Task: estimate the HSE06+D3(BJ) result for Bi3AsSe6 (space group R3m) (+2% biaxial strain parallel to (0001), zero out-of-plane strain).
Answer: theoretical minimum vertical band gap 0.544 eV

Task: estimate the B3LYP result for Pt2TiO6 (space group P-31m) (fixed HfPt2O6 cell).
Answer: theoretical minimum vertical band gap 2.518 eV

Q: What does DFT (r2SCAN) give for SnGaTlHgBr4 (space group Cm)?
A: The theoretical minimum vertical band gap is 2.020 eV.

Q: What does hybrid DFT (HSE06) give for IrNbHf2O8 (space group Cmm2)?
A: The theoretical minimum vertical band gap is 2.103 eV.

Q: What does PBEsol+U give for TiHf2GeO8 (space group C222)?
A: The theoretical minimum vertical band gap is 3.325 eV.

Q: What does B3LYP give for PbCd3Se2S2 (space group C2) (+1.5% shear strain between [001] and [010])?
A: The theoretical minimum vertical band gap is 3.054 eV.

Q: What does r2SCAN-L give for Hg4Cd4S7Se (space group P3m1)?
A: The theoretical minimum vertical band gap is 0.284 eV.

Task: estimate the DD-RSH-CAM result for In2Na2SeTe3 (space group C2).
Answer: theoretical minimum vertical band gap 2.606 eV

Q: What does evGW0@r2SCAN give for LaSeO3F (space group P-1) (uniaxial strain ∥ [001]: -4.5%, transverse dimensions constant)?
A: The theoretical minimum vertical band gap is 7.237 eV.

As measured, unstrained MgZn3Te4 (alloy, F-43m) has a band gap of 2.4 eV (UV-vis-NIR transmittance).
Q: What does TASK give for MgZn3Te4 (space group P-43m) (+3% biaxial strain in the (110) plane)?
A: The theoretical minimum vertical band gap is 2.334 eV.

Task: estimate the rVV10 result for SnIn2Cl2Br2 (space group C2/m).
Answer: theoretical minimum vertical band gap 1.606 eV

Task: estimate the hybrid DFT (HSE06) result for Zr2Pt2GaAs (space group I-42d).
Answer: theoretical minimum vertical band gap 1.491 eV

Q: What does EV93 give for AlIn3Sb3As (space group Cm) (-0.5% axial strain in the [100] direction)?
A: The theoretical minimum vertical band gap is 0.438 eV.

Q: What does r2SCAN0 give for ZrHf2SSe5 (space group P3m1) (-0.5% uniaxial strain along [11-20])?
A: The theoretical minimum vertical band gap is 2.531 eV.

Q: What does hybrid DFT (HSE06) give for Hg3CdMgS5 (space group R3m) (under biaxial strain of -4.5% in the (10-10) plane)?
A: The theoretical minimum vertical band gap is 0.979 eV.

Q: What does MVS give for SnTlI3 (space group R-3)?
A: The theoretical minimum vertical band gap is 2.478 eV.

Task: estimate the HLE16 result for ScBiSbInO6 (space group R3) (at 2 GPa).
Answer: theoretical minimum vertical band gap 4.003 eV

Q: What does RS-DDH give for Li2SrGeS2Se2 (space group C2) (+2% biaxial strain parallel to (001), zero out-of-plane strain)?
A: The theoretical minimum vertical band gap is 3.064 eV.

Q: What does DD-RSH-CAM give for HgCd3S2Se2 (space group P3m1)?
A: The theoretical minimum vertical band gap is 1.321 eV.

Q: What does DFT (r2SCAN) give for NbGaO4 (space group C2/m) (under biaxial strain of +4.5% in the (010) plane)?
A: The theoretical minimum vertical band gap is 4.415 eV.

Task: estimate the mBJ result for BaZn2MgSi2O8 (space group P-3).
Answer: theoretical minimum vertical band gap 5.874 eV

Task: estimate the B3PW91 result for Al2InScN4 (space group C2/m).
Answer: theoretical minimum vertical band gap 3.644 eV

Q: What does hybrid DFT (HSE06) give for Al5BN6 (space group P31m) (+3% axial strain in the [0001] direction)?
A: The theoretical minimum vertical band gap is 5.865 eV.

Q: What does hybrid DFT (HSE06) give for K4HClBr2 (space group P2/m) (under biaxial strain of +2.25% in the (001) plane)?
A: The theoretical minimum vertical band gap is 4.944 eV.